First-principles data

[r²SCAN] trigonal Al6P2As3Sb (P3m1, trigonal), neutral Al vacancy (V_Al) (site 5 of 6), 48-atom cell, chemical potentials of the pure elements (remark: doubtful): formation enthalpy = 3.66 eV
[PBEsol] tetragonal Li4OBr2(100) surface (I4/mmm, tetragonal), film thickness 3.9 Å: surface energy = 0.36 J/m²
[PBEsol] Ir2B3 (P63/mmc), (10-10) surface, 10.7 Å film: surface energy = 1.98 J/m²
[r²SCAN] tetragonal IrIn3 (P42/mnm, tetragonal): unit-cell edge length a = 7.039 angstrom, lattice parameter c = 7.255 angstrom [expt.: a = 6.993, c = 7.191 Å (single crystal, single-crystal XRD)]
[HSE06] monoclinic PbCO2Cl (C2/m, monoclinic), substitutional P impurity at the C site (P_C), 1 out of 8 (remark: doubtful: the cell's symmetry or starting geometry may have kept it from a lower structure): avg. dopant–NN distance (2 neighbors) = 1.500 angstrom
[PBEsol+DMFT] FeB4O7 (Cmcm): max. long-lived d moment (PM state) = 3.876 μ_B, maximum instantaneous local moment of a d shell = 3.892 μ_B
[r²SCAN] trigonal TaWN (P3m1, trigonal): E_f = -0.37 eV/atom
[HSEsol] monoclinic BaSbAsP (C2, monoclinic) (remark: doubtful: it includes the strain energy of another functional's geometry): mixing energy relative to BaSbAs2 and BaSbP2 in the C2/m structure = 9.681 meV/atom